DFT results

CoTi₃S₆ (space group R3̄) | v2-sregTM | average DOS within approximately ±0.4 eV of the Fermi level: 0.523 states/eV per atom
Au2Ga (space group Fm-3m) | WC | average DOS within approximately ±0.2 eV of the Fermi level: 0.356 states/eV per atom | avg. Fermi velocity vF: 12.43 10⁵ m/s
CuNi2AuIn2 (space group Cmmm), -3% uniaxial strain along [001] | r2SCAN | average DOS within approximately ±0.2 eV of the Fermi level: 0.460 states/eV per atom | total energy per atom referenced to zero strain: 1.569 meV atom⁻¹ | uniaxial tensile stress (negative in compression): -1.398 GPa
LaKI₄ (space group P4/mmm) | LAK | heat of formation: -1.84 eV/atom
Al₃Mg₄AgBa₂ (space group P4̄m2) | PET-OMat-S (machine-learned potential) (remark: without LO-TO splitting) | highest Γ-point phonon frequency: 271 cm⁻¹
Bi₂In (space group P6/mmm) | PBEsol | bulk modulus: 50 GPa
TiTe (space group P-6m2) | HSE06 | average DOS within approximately ±0.2 eV of the Fermi level: 0.171 states/eV per atom | avg. Fermi velocity vF: 2.994 10⁵ m/s
La2AgAuSn4 (space group Amm2) | WC (remark: doubtful: it includes the strain energy of another functional's geometry) | heat of formation: -0.54 eV/atom
C16H8Br8GaS4Se8 (space group C2/c), -0.5% uniaxial strain along [001] | rVV10 | mean atomic volume: 18.6 Å3/atom; vs observed: unstrained C16H8Br8GaS4Se8 (C2/c): volume = 19.03 Å³/atom (293 K, diffraction)
TaCs₃S₄ (space group I4̄2m) | PBEsol | heat of formation: -1.20 eV/atom
Ta₄Zr₂TiHfGe₄ (space group P4mm), -2% uniaxial strain along [100] | PET-MAD-S 1.6 (machine-learned potential) | total energy per atom referenced to zero strain: -0.292 meV atom⁻¹ | uniaxial tensile stress (negative in compression): 0.067 GPa
CaSiN2 (space group P4/nmm) | r2SCAN | conduction-band effective mass: 0.46 m_e
Ga₅Sc₄Ba (space group P4/mmm) | PET-OMAD-S (machine-learned potential) | heat of formation: -0.55 eV/atom
AlVCl4I2 (space group C2/m) | HSE06 | net magnetic moment μ: 0.25 Bohr magnetons per atom
AuY (space group Cmcm) | HSE06 | average DOS within approximately ±0.2 eV of the Fermi level: 0.590 states/eV per atom | avg. Fermi velocity vF: 4.202 10⁵ m/s
vanadium(IV) carbide (space group P6̄m2) | HSE06 | mean atomic volume: 9.1 Å3/atom; vs observed: VC (Fm-3m): volume = 9.14 Å³/atom (diffraction)
TlAu₄Ca₅ (space group P4/mmm) | PBEsol | average DOS within approximately ±0.2 eV of the Fermi level: 0.633 states/eV per atom
ZnCd₅S₂Te₄ (space group P3m1) | PBEsol | length of lattice vector a: 4.380 Å | c-axis lattice parameter: 21.54 Å | density ρ: 5.576 g/cm^3 | mean nearest-neighbour (NN) spacing: 2.615 Å
Tl₂Cr₅Ti (space group P4̄m2) | PET-OMat-S (machine-learned potential) | mean atomic volume: 15.2 Å3/atom
CaMgGe (space group P-62m) | PET-OMat-S (machine-learned potential) | G_VRH: 38.35 GPa | Young's modulus (Voigt–Reuss–Hill average): 90.04 GPa | elastic tensor component C11: 95.61 GPa | elastic tensor component C12: 19.41 GPa | elastic tensor component C13: 23.71 GPa | elastic tensor component C33: 89.33 GPa
CuAl₂ (space group P3̄m1) | PBEsol | average DOS within approximately ±0.2 eV of the Fermi level: 0.305 states/eV per atom
BiLaZn₂O₆ (space group R3̄), +1.8% shear strain between [11-20] and [1-100] | evGW@r2SCAN | theoretical lowest direct bandgap: 4.493 eV
PdZrHfS₆ (space group P1) | HSEsol | theoretical lowest direct bandgap: 1.648 eV
barium aluminum oxide (space group P6₃22), +1.2% uniaxial strain along [0001] | HSE06 | conduction-band effective mass: 0.44 m_e